rVV10 run on C6H3Cl2NO2 in P2_1/m, at 4 GPa finished: calculated smallest direct gap = 1.849 eV
DD-PBE0 run on LuScTa2O8 in P2 finished: calculated smallest direct gap = 6.066 eV
HSE06+D3 run on δ-GaSe in P6_3mc, +2.4% uniaxial strain along [1-100], other dimensions held finished: calculated smallest direct gap = 1.657 eV, E_strain = 3.270 meV per atom, σ_uniaxial (tensile > 0) = 2.293 GPa [lab value: GaSe (P63mc): band gap = 3.5 eV (film, 1 layer, 77 K, scanning tunnelling spectroscopy)]
r2SCAN run on Ba2LuO3F in P4/nmm finished: calculated smallest direct gap = 3.526 eV
HSE06+D3 run on hexagonal GaS, +4.5% shear strain between [11-20] and [1-100] finished: calculated smallest direct gap = 2.783 eV, hole conductivity effective mass (directional harmonic mean) = 0.543 m_e, E_strain = 6.180 meV per atom, shear stress τ = 2.006 GPa [lab value: unstrained GaS (P63/mmc): smallest direct gap = 2.92 eV (modulated reflectance at room temperature)]
r2SCAN run on monoclinic Cu2SiS3 in Cc finished: calculated smallest direct gap = 1.614 eV [lab value: band gap = 2.56 eV (powder)]
SCAN run on Na2LaYTe4 in P2/m finished: calculated smallest direct gap = 1.678 eV
HSE06 run on Cs2UO4 in Cmmm, +3% uniaxial strain along [100], other dimensions held finished: calculated smallest direct gap = 4.013 eV, E_strain = 2.582 meV per atom, σ_uniaxial (tensile > 0) = 0.989 GPa
HSE06@PBE run on Zn4TeSSe2 in Cm, +2.4% uniaxial strain along [010], other dimensions held finished: calculated smallest direct gap = 1.789 eV
HSE06 run on BaCrO4 in I4_1/a, -0.5% uniaxial strain along [100] finished: calculated smallest direct gap = 3.967 eV [lab value: unstrained BaCrO4 (Pnma): band gap = 2.63 eV]
r2SCAN0 run on Cs3MoO3H3 in R3 finished: calculated smallest direct gap = 5.145 eV
LDA run on hexagonal La2O2S in P-3m1, +1.5% biaxial strain in the (0001) plane finished: calculated smallest direct gap = 3.436 eV
SCAN0 run on In7GaP2As6 in Pmm2 finished: calculated smallest direct gap = 1.302 eV
PBE0 run on BaSrHgP2 in Cmc21 finished: calculated smallest direct gap = 1.608 eV
r2SCAN run on MgCd2Zn3S6 in P3m1, +2% biaxial strain in the (11-20) plane finished: calculated smallest direct gap = 1.758 eV
DD-PBE0 run on CsGaCdCl6 in P312 finished: calculated smallest direct gap = 6.711 eV